BaSr<sub>3</sub>Cd<sub>2</sub>Sb<sub>4</sub> (Cm, monoclinic) by PBEsol -> hole mass (harmonic mean over directions) 0.203 m_e, shear modulus (Hill average) 18.58 GPa, Young's modulus (Hill average) 47.25 GPa, highest zone-centre vibration of the computed cell 149.3 cm⁻¹, energy of mixing from Ba2CdSb2 and Sr2CdSb2 in the Cmc21 structure 14.94 meV/atom, Poisson's ratio (Hill average) 0.272
LiCa<sub>2</sub>NSe (P4/mmm, tetragonal) by SCAN+rVV10 -> volume 18.4 Å³ per atom
Ag5BiF8 (C2/m), on the lattice of Ag5InF8 by PET-MAD-S 1.6 (machine-learned potential) -> lowest optical phonon at the zone centre (negative if imaginary) -63.73 cm⁻¹
MgZnSeS (P1, triclinic) by PET-MAD-S 1.6 (machine-learned potential) (remark: without LO-TO splitting) -> top optical phonon 351 cm⁻¹
HfPdIn<sub>2</sub> (P4/mmm, tetragonal) by rev-vdW-DF2 -> energy of formation -0.38 eV per atom
SnC<sub>2</sub>N<sub>2</sub>Se<sub>2</sub> (P-1, triclinic), lattice parameters set to SnC<sub>2</sub>N<sub>2</sub>S<sub>2</sub> values by MGGAC -> computed smallest direct gap 2.638 eV
Na<sub>2</sub>Cu<sub>2</sub>ZrS<sub>4</sub> (C2/m, monoclinic) by r2SCAN -> volume 18.5 Å³ per atom
CdCuSb2 (Amm2) by HSE06 -> computed band gap 0.00 eV
SrIrAl<sub>4</sub>Si<sub>2</sub> (P4/mmm, tetragonal), lattice parameters set to CaIrAl<sub>4</sub>Si<sub>2</sub> values by HSE06 -> computed band gap 0.00 eV
BaAuSn (P63/mmc), +1.5% biaxial strain in the (11-20) plane, other dimensions held by PET-MAD-S 1.6 (machine-learned potential) -> energy relative to the unstrained cell 4.258 meV/atom, mean in-plane stress, positive in tension 1.345 GPa
Ta4Pt3 (P6/mmm), on the lattice of Ta4Co3 by MS-PBEl -> computed band gap 0.00 eV
W<sub>3</sub>Ta<sub>4</sub>Mo<sub>5</sub> (Imm2, orthorhombic) by r2SCAN+SOC -> density of states within about 0.4 eV of the Fermi level 0.480 states/eV per atom, energy of mixing from WMo3 and WTa3 in the Fm-3m structure -106.4 meV/atom
RhNiSi<sub>4</sub> (R-3m, rhombohedral) by LDA -> energy of formation -0.52 eV per atom
Ga<sub>2</sub>NAs (R3m, rhombohedral), pressure: 3 GPa by r2SCAN -> change in volume -2.775 %
Zr<sub>5</sub>Mo (C2/m, monoclinic), biaxially strained by +2.4% in the (001) plane by HSE06 -> computed band gap 0.00 eV
Ag<sub>2</sub>Hg<sub>2</sub>P<sub>2</sub>Se<sub>7</sub>S (P1, triclinic) by r2SCAN -> volume 25.1 Å³ per atom
Ti<sub>2</sub>RhPtGa<sub>2</sub> (P-6m2, hexagonal) by LDA -> energy of formation -0.83 eV per atom
β-gallium monoselenide (P6<sub>3</sub>/mmc, hexagonal), uniaxial strain ε = -1.5% along [1-100] by PET-OMat-S+D3(BJ) (machine-learned potential) -> lowest optical phonon at the zone centre (negative if imaginary) 18.15 cm⁻¹
LiO<sub>8</sub> (Cm, monoclinic), pressure: 1.5 GPa by rev-vdW-DF2 -> computed band gap 0.00 eV
FeAs2 (Pnnm) by PBEsol -> volume 14.7 Å³ per atom [expt.: volume 15.24 Å³/atom (diffraction)]
Nb<sub>4</sub>B<sub>2</sub>SnSb (P-6m2, hexagonal) by SevenNet-l3i5 (machine-learned potential) -> lowest optical phonon at the zone centre (negative if imaginary) 54.76 cm⁻¹
A15 vanadium-gallium (Pm-3n, cubic), biaxially strained by -3% in the (001) plane by PBEsol -> volume 12.9 Å³ per atom
Mg2Cd3Te5 (I-4m2) by r2SCAN+D4 (remark: without LO-TO splitting) -> top optical phonon 282 cm⁻¹
CaSnTe<sub>2</sub> (R-3m, rhombohedral) by PET-MAD-S 1.6 (machine-learned potential) -> lowest optical phonon at the zone centre (negative if imaginary) 61.75 cm⁻¹
Sc2CrAuC (P4/mmm), at 4 GPa by PBEsol (remark: without LO-TO splitting) -> top optical phonon 725 cm⁻¹
potassium lanthanum sulfide (KLaS<sub>2</sub>) (R-3m, rhombohedral), uniaxial strain ε = -3% along [1-100] by DD-RSH-CAM+SOC -> computed smallest direct gap 4.374 eV
TiHfGaAl (Pmmm), on the lattice of TiNbGaAl by PBEsol (remark: without LO-TO splitting) -> top optical phonon 341 cm⁻¹
SrPdP (P-6m2, hexagonal) by HISS -> density of states within about 0.2 eV of the Fermi level 0.325 states/eV per atom, mean Fermi velocity 7.770 10⁵ m/s
In<sub>4</sub>Al<sub>2</sub>As<sub>3</sub>P<sub>3</sub> (P3m1, trigonal) by HLE17 -> hole mass (harmonic mean over directions) 0.246 m_e
Rb<sub>2</sub>PdH<sub>6</sub> (Fm-3m, cubic) by PET-OMAD-S (machine-learned potential) -> volume 16.8 Å³ per atom
Cs2PdC2 (P-3m1) by HSE06 -> computed smallest direct gap 2.628 eV
Cu<sub>5</sub>In (P-62m, hexagonal) by r2SCAN -> lowest optical phonon at the zone centre (negative if imaginary) 103.0 cm⁻¹